DFT results

Q: What does PBEsol give for lanthanum aluminum germanide (I41md, #109)?
A: The volume is 22.8 Å³/atom.
As measured, it has a volume of 23.23 Å³/atom (diffraction).